[HSE06] tetragonal RhPdZnAl (P4mm), uniaxial strain ε = -1.5% along [110]: lowest ω_opt(Γ) (< 0 if imaginary) = 118.2 cm⁻¹
[HSE06] trigonal Ga6N5As (P31m): theoretical band gap = 2.1 eV
[r2SCAN-L] cubic RhSn2 (Fm-3m): average volume per atom = 22 Å^3/atom; vs experiment: RhSn2 (I4/mcm): volume = 19.25 Å³/atom (diffraction)
[HSEsol] CaAgZnSi2 (I-4m2), +3% biaxial strain in the (001) plane: lowest ω_opt(Γ) (< 0 if imaginary) = 77.97 cm⁻¹
[PBEsol] tetragonal YBi2O4Br (P4/mmm): average volume per atom = 17 Å^3/atom; vs experiment: volume = 17.10 Å³/atom (diffraction)
[PBEsol] tetragonal magnesium selenate (MgSeO4) (I-4): v_t (polycrystal) = 1.620 km s⁻¹, elastic Debye temperature θ_D = 202.3 K
[PBEsol] tetragonal CdSc2Zn (P4/mmm): average volume per atom = 20 Å^3/atom
[MACE-MPA-0 (machine-learned potential)] cubic TiIrAgGa (F-43m): average volume per atom = 16 Å^3/atom
[PBEsol] tetragonal SrMg2InAl (I4mm): average volume per atom = 26 Å^3/atom
[PBEsol] monoclinic Li2Zn2AsP (Cm), uniaxial strain ε = +1.2% along [100] (remark: doubtful): mean high-frequency relative permittivity = 12.69, mean long-wavelength refractive index = 3.563
[PBEsol] tetragonal WPtAg (P4/nmm), biaxially strained by +2.4% in the (001) plane: density of states within about 0.2 eV of the Fermi energy = 0.392 states/eV per atom, strain energy = 20.11 meV atom⁻¹, direction-averaged in-plane stress σ_ip (positive for tension) = 8.025 GPa
[MACE-MPA-0 (machine-learned potential)] hexagonal MgHf2C (P63/mmc) (remark: without LO-TO splitting): maximum zone-center phonon frequency (no LO-TO splitting) = 432 cm⁻¹
[PBEsol] monoclinic RbK2NaBr4 (P2/m), biaxially strained by -1.5% in the (001) plane (remark: without LO-TO splitting): maximum zone-center phonon frequency (no LO-TO splitting) = 150 cm⁻¹
[optB86b-vdW] orthorhombic YCo2SiAs (Fmm2): theoretical band gap = 0.0 eV
[r2SCAN+D3(BJ)] trigonal Hf2S3Te (P3m1): lowest ω_opt(Γ) (< 0 if imaginary) = 21.05 cm⁻¹
[r2SCAN] monoclinic hafnium(IV) nitride (Hf3N4) (C2/m), biaxially strained by -0.75% in the (001) plane (remark: doubtful): mean high-frequency relative permittivity = 8.604, mean long-wavelength refractive index = 2.933